First-principles data

| compound | space group | method | theoretical band gap [eV] | experimental value |
|---|---|---|---|---|
| orthorhombic Ba3Cu2ScInO5Te2 | Cmcm | hybrid DFT (HSE06) | 2.04 | - |
| monoclinic Pb4La2SnTe9 | C2/m | hybrid DFT (HSE06) | 0.00 | - |
| LiCuAl2Se2S2 | C2 | hybrid DFT (HSE06) | 3.33 | - |
| β-lead(II) oxide | - | hybrid DFT (HSE06) | 3.05 | band gap = 2.7 eV (at an unstated temperature) |
| triclinic WAs2O7 | P1 | r2SCAN+U | 2.39 | - |
| rhombohedral SbSiTe3 | R-3 | hybrid DFT (HSE06) | 0.96 | band gap = 0.6 eV (powder, optical absorption edge) |
| cubic Ca6ZrO8 | Fm-3m | r2SCAN0 | 6.91 | - |
| wurtzite manganese(II) oxide | - | hybrid DFT (HSE06) | 1.96 | MnO (Fm-3m): band gap = 3.7 eV |
| tetragonal Sr2NiRuO6 | P4/mbm | DFT (r2SCAN) | 0.00 | - |
| trigonal In2Ta3HSe6 | P-3c1 | hybrid DFT (HSE06) | 0.00 | - |
| hexagonal CsGe6Nb24Te24 | P-62m | r2SCAN+rVV10 | 0.00 | - |
| trigonal Ca9As2Se6 | P-31m | hybrid DFT (HSE06) | 1.31 | - |
| tetragonal NaYS4 | P4/nbm | rev-vdW-DF2 | 0.94 | - |
| orthorhombic Rb2KInSb2 | Ibam | DFT (r2SCAN) | 1.12 | - |
| triclinic ordered In0.5Ga1.5O3 | P-1 | evGW0 | 4.63 | In0.5Ga1.5O3 (alloy): band gap = 4.55 eV (PLD film) |
| omeiite (OsAs2) | - | hybrid DFT (HSE06) | 1.27 | band gap = 0.9 eV (C18) |
| B1 lanthanum phosphide | - | hybrid DFT (HSE06) | 0.15 | - |
| monoclinic Ba2Sr2Ni8V7MoO32 | C2 | r2SCAN+U | 1.36 | - |
| ZnBeGe2N4 | I-4 | hybrid DFT (HSE06) | 3.86 | - |
| monoclinic Zn3V2O8 (zinc orthovanadate) | P21/c | r2SCAN+U | 3.44 | Zn3V2O8 (Cmce): band gap = 2.96 eV (powder, UV-vis absorption edge with integrating sphere) |
| monoclinic Y4PtTe5 | C2/m | r2SCAN+rVV10 | 0.00 | - |
| tetragonal CsAl2SbTe2 | P42/mmc | HSE06+D3 | 1.68 | - |
| rhombohedral La6Mg20In3 | R-3m | DFT (r2SCAN) | 0.00 | - |
| tetragonal silver iodide | - | HSE06+D3 | 2.27 | AgI (P63mc): band gap = 2.8 eV |
| Mg6IrV11O36 | Cm | DFT (r2SCAN) | 0.93 | - |
| tetragonal Ir6BeZnGa4 | P4mm | DFT (r2SCAN) | 0.00 | - |
| beta-domeykite (tricopper arsenide) | P63cm | DFT (r2SCAN) | 0.00 | - |
| monoclinic HgPdO2 | C2/m | hybrid DFT (HSE06) | 1.75 | - |
| orthorhombic PbPdO2 (lead palladium oxide) | Imma | r2SCAN+rVV10 | 0.00 | - |
| orthorhombic Sr17Ti14O45 | Pmm2 | r2SCAN+U | 2.33 | - |
| orthorhombic RuSbAs | Pmn21 | DFT (r2SCAN) | 0.42 | - |
| tetragonal Ti2Co2SnTe | I-42d | DD-r2SCANH with spin-orbit coupling | 1.31 | - |